Computed values

formula & symmetry & system & method & remark & refractive index n & optical birefringence & experiment \\
\hline
NaCl-type lithium bromide & - & - & B3LYP & of the electrons alone, at long wavelengths & 1.77 & 0.000 & refractive index = 1.784 (at 589.3 nm) \\
Be₃Al₂Si₆O₁₈ (beryllium aluminum silicate) & P6/mcc, No. 192 & structure relaxed at the r²SCAN level & r²SCAN with independent particles and HSE06's gap, at 589 nm & - & 1.54 & 0.00275 & refractive index = 1.575 (beryl, single crystal, at 589 nm, mean index, emerald variety), size of the birefringence = 0.006 (beryl, single crystal, at 589 nm) \\
BiSbTeSe₂ & R3m, No. 160 & based on the r²SCAN-rVV10 crystal structure & DFT (PBEsol) & on the structure from r²SCAN+rVV10, of the electrons alone, at long wavelengths & 5.06 & 1.19 & - \\
CaV2O6 & C2/m & on the r2SCAN+D4 structure & r2SCAN meta-GGA & of the electrons alone, at long wavelengths & 1.93 & 0.248 & - \\
monoclinic gallium telluride & - & r2SCAN-D4 optimized structure & r2SCAN meta-GGA & of the electrons alone, at long wavelengths & 2.91 & 0.392 & - \\
KTP-type thallium titanyl phosphate & - & - & BLYP & of the electrons alone, at long wavelengths & 2.08 & 0.0604 & - \\
siderite (iron carbonate) & R3̄c, No. 167 & - & DFT (PBE) & of the electrons alone, at long wavelengths & 2.78 & 0.0882 & refractive index = 1.79 (siderite, at 589 nm, mean of principal indices), size of the birefringence = 0.234 (siderite, at 589 nm) \\
weissbergite (thallium antimony sulfide) & - & based on the r²SCAN-rVV10 crystal structure & r²SCAN+rVV10 with independent particles and G0W0's gap, at 589 nm & - & 3.40 & 0.670 & - \\